{"compound": "NpMn2Ge2", "space_group": "I4/mmm", "method": "r²SCAN", "volume [Å³/atom]": 18.5}
{"compound": "MnPd3Au2", "space_group": "Cmmm", "method": "r²SCAN", "volume [Å³/atom]": 15.7}
{"compound": "Ba2CuAuO4", "space_group": "P4/mmm", "method": "r²SCAN", "volume [Å³/atom]": 16.9}
{"compound": "Ca6Ag5Bi", "space_group": "Immm", "method": "r²SCAN", "volume [Å³/atom]": 25.9}
{"compound": "C4H12Cl2CoN20", "space_group": "P4nc", "method": "r2SCAN+rVV10", "volume [Å³/atom]": 9.6, "measured": "volume = 10.23 Å³/atom (153 K, diffraction)"}
{"compound": "Ba2In6Ge3", "space_group": "P-62m", "method": "r²SCAN", "volume [Å³/atom]": 28.4}
{"compound": "Zr4ZnInC2", "space_group": "P-6m2", "method": "r²SCAN", "volume [Å³/atom]": 17.8}
{"compound": "Mn3Ni9Ga4", "space_group": "P4/mmm", "method": "r²SCAN", "volume [Å³/atom]": 11.8}
{"compound": "PbCeV2O8", "space_group": "I-4m2", "method": "r²SCAN", "volume [Å³/atom]": 14.6}
{"compound": "RhBr2Cl", "space_group": "Fddd", "method": "r2SCAN+rVV10", "volume [Å³/atom]": 24.6}
{"compound": "LaYPdAu", "space_group": "Amm2", "method": "r²SCAN", "volume [Å³/atom]": 24.9}
{"compound": "Cs2PbSn2S4", "space_group": "C2/m", "method": "r2SCAN+rVV10", "volume [Å³/atom]": 31.1}
{"compound": "SrCu2Ag", "space_group": "R3m", "method": "r²SCAN", "volume [Å³/atom]": 21.6}
{"compound": "BaSrAsBr", "space_group": "R3m", "method": "r2SCAN+rVV10", "volume [Å³/atom]": 35.2}
{"compound": "MgPdAg14", "space_group": "Amm2", "method": "r²SCAN", "volume [Å³/atom]": 17.1}
{"compound": "CsAuTiSe3", "space_group": "C2/m", "method": "r2SCAN+rVV10", "volume [Å³/atom]": 31.1}
{"compound": "Sr8Au2Sn", "space_group": "C2/m", "method": "r²SCAN", "volume [Å³/atom]": 39.0}
{"compound": "Rb2Li2TiS4", "space_group": "P42/mcm", "method": "r2SCAN+rVV10", "volume [Å³/atom]": 24.8}
{"compound": "Y6SbS5", "space_group": "C2/m", "method": "r²SCAN", "volume [Å³/atom]": 22.6}
{"compound": "TaRu2Rh", "space_group": "P4/mmm", "method": "r²SCAN", "volume [Å³/atom]": 14.5}
{"compound": "K2MgNp2S6", "space_group": "C2/m", "method": "r2SCAN+rVV10", "volume [Å³/atom]": 27.1}
{"compound": "C14H20O3", "space_group": "P-1", "method": "r2SCAN+rVV10", "volume [Å³/atom]": 7.8}
{"compound": "Li2LaNpO2Se2", "space_group": "P4mm", "method": "r²SCAN", "volume [Å³/atom]": 18.5}
{"compound": "K2Tl3Br5", "space_group": "C2/m", "method": "r2SCAN+rVV10", "volume [Å³/atom]": 35.3}
{"compound": "KCuAlF6", "space_group": "Pnma", "method": "r²SCAN", "volume [Å³/atom]": 12.6}
{"compound": "TlTi2(PO4)3", "space_group": "R-3c", "method": "r²SCAN", "volume [Å³/atom]": 13.2}
{"compound": "K2GeBr4", "space_group": "Fdd2", "method": "r2SCAN+rVV10", "volume [Å³/atom]": 33.6}
{"compound": "Sr2Ag5Zn2", "space_group": "P4/mmm", "method": "r²SCAN", "volume [Å³/atom]": 22.0}
{"compound": "MnPdCu2", "space_group": "P4/mmm", "method": "r²SCAN", "volume [Å³/atom]": 13.2}
{"compound": "Y4InS2", "space_group": "Cmcm", "method": "r2SCAN+rVV10", "volume [Å³/atom]": 24.9}
{"compound": "CrSbPoO6", "space_group": "P-31c", "method": "r2SCAN+U", "volume [Å³/atom]": 12.3}
{"compound": "Y2Mn17C3", "space_group": "R3", "method": "r²SCAN", "volume [Å³/atom]": 13.9}